First-principles data

G0W0 from r²SCAN run on Bi2TeO6 [Cmce] finished: calculated Eg (G0W0) = 3.27 eV
G0W0 from r²SCAN run on GaAsSe3 [Cmc21] finished: calculated Eg (G0W0) = 1.61 eV
G0W0 from r²SCAN run on BiScS3 [R3c] finished: calculated Eg (G0W0) = 2.65 eV
G0W0 from r²SCAN run on malayaite (CaSnSiO5) finished: calculated Eg (G0W0) = 6.34 eV
G0W0 from r²SCAN run on BaAlH5 [Pmn21] finished: calculated Eg (G0W0) = 5.36 eV
G0W0 from r²SCAN run on KSmSe2 [R-3m] (remark: 4f levels left out) finished: calculated Eg (G0W0) = 3.44 eV
G0W0 from r²SCAN run on BaY2MgO5 [Pnma] finished: calculated Eg (G0W0) = 5.73 eV
G0W0 from r²SCAN run on BaCa2Br6 [P-31m] finished: calculated Eg (G0W0) = 7.43 eV
G0W0 from r²SCAN run on ScSbS3 [P21/m] finished: calculated Eg (G0W0) = 1.70 eV
G0W0 from r²SCAN run on MgAl2SiN4 [Pmn21] finished: calculated Eg (G0W0) = 6.44 eV
G0W0 from r²SCAN run on HoScO3 [Pnma] (remark: 4f levels left out) finished: calculated Eg (G0W0) = 7.22 eV; vs measured: HoScO3 (Pnma): band gap = 5.95 eV (film, ellipsometry)
G0W0 from r²SCAN run on Cd2P2O7 [C2/m] finished: calculated Eg (G0W0) = 6.00 eV
G0W0 from r²SCAN run on LiGe3AsTe5 [Cm] finished: calculated Eg (G0W0) = 0.44 eV
G0W0 from r²SCAN run on In3AsO7 [Cmcm] finished: calculated Eg (G0W0) = 2.90 eV
G0W0 from r²SCAN run on monoclinic Sr2SiO4, atoms: as cut finished: calculated Eg (G0W0) = 7.50 eV
G0W0 from r²SCAN run on LaZrTa3O11 [P6322] finished: calculated Eg (G0W0) = 5.70 eV